Compound & Space group & Case & Theory & Calculated band gap E$_g$ [eV] & lab value \\
\hline
oxygen & I4/mmm & at 4 GPa & HSE06+D3(BJ) & 0.00 & - \\
VCuAl & P4/nmm & -1% biaxial strain in the (100) plane & BEEF-vdW & 0.00 & - \\
ScTi$_2$InN & P4/mmm & - & r2SCAN meta-GGA & 0.00 & - \\
Y3AgPd2Si2Ge & Amm2 & +2% uniaxial strain along [100] & OFR2 & 0.00 & - \\
PtInSi & P4/nmm & - & vdW-DF2 & 0.00 & - \\
HgCoS2 & R-3m & - & DFT (PBEsol) & 0.00 & - \\
Si$_2$SbTe$_2$Se & Pm & on the lattice of Ge2SbTe2Se & HSE06 hybrid DFT & 0.00 & - \\
Zr$_2$PdCu & P4/mmm & - & HSE06 hybrid DFT & 0.00 & - \\
In$_3$GaAs$_4$ & I4/mmm & +1.6% biaxial strain in the (001) plane, other dimensions held & BEEF-vdW & 0.00 & unstrained In0.75Ga0.25As (alloy, F-43m): band gap = 0.57 eV (12 K, band-to-band photoluminescence peak) \\
CaPb$_2$Te$_3$ & C2/c & - & HSE06 hybrid DFT & 1.74 & - \\
LiCuAg$_3$Zn$_4$ & Imm2 & +1.5% biaxial strain in the (010) plane, other dimensions held & HISS & 0.00 & - \\
VSi$_2$C$_3$ & Cmc2$_1$ & Cmc21 order with 56% unlike pairs & r2SCAN meta-GGA & 0.00 & - \\
Ga$_2$Al$_2$PSb$_3$ & C2 & - & TM & 0.93 & - \\
Ag$_2$ZnSiSe$_2$Te$_2$ & C2 & +1% uniaxial strain along [100] & WC & 0.28 & - \\
Gd$_2$HfN$_2$S$_2$ & I4/mmm & - & HSE06 hybrid DFT & 1.56 & - \\
C$_4$H$_{16}$B$_5$NO$_{11}$ & P1 & +1.5% biaxial strain in the (001) plane, other dimensions held & HSE06+D3 & 7.21 & - \\
Mg$_3$Nb$_6$O$_{11}$ & P$\bar{3}$m1 & - & HSE06 hybrid DFT & 1.23 & - \\
MoReS$_2$Te$_2$ & Cm & - & HSE03 & 0.00 & - \\
Na$_5$CuO$_2$Te & P4/mmm & - & DD-r²SCANH & 3.65 & - \\
H8N2ClF & F-43m & at 5 GPa & HSE06 hybrid DFT & 7.86 & - \\
HfZr$_2$Pt$_4$Ge$_4$ & Immm & on the lattice of HfZr2Ni4Ge4 & HSE06 hybrid DFT & 0.00 & - \\
Ga$_2$GeO$_5$ & Cmcm & - & HSE06 hybrid DFT & 4.49 & - \\
C$_{10}$F$_8$N$_2$ & P2$_1$/c & - & MS-PBEl & 3.24 & - \\
niobium(II) sulfide & P$\bar{6}$m2 & +1% biaxial strain in the (10-10) plane & HSEsol & 0.00 & - \\